Calculated properties

## KLiMnN₂ [C2/m]
DFT-r2SCAN results
volume: 13.3 Å³ per atom

## Cs3SbSe3 [P213]
r2SCAN+rVV10 results
volume: 41.8 Å³ per atom
measured: volume = 42.44 Å³/atom (diffraction)

## Ba3DyRhO6 [R-3c]
DFT-r2SCAN results
volume: 16.1 Å³ per atom

## BiCl₄N₃S₄ [P1̄]
r2SCAN+rVV10 results
volume: 23.7 Å³ per atom

## Cu₇Zn₂ [P6̄2m]
DFT-r2SCAN results
volume: 11.9 Å³ per atom

## NbSc₂Zn₆ [P6/mmm]
DFT-r2SCAN results
volume: 16.3 Å³ per atom

## ordered PbI₀.₇₅Br₁.₂₅ [P3m1]
r2SCAN+rVV10 results
volume: 37.7 Å³ per atom

## F₇FeNa₂Ni [Imma]
r2SCAN+U results
volume: 12.5 Å³ per atom
measured: F7FeNa2Ni (Imm2): volume = 12.67 Å³/atom (diffraction)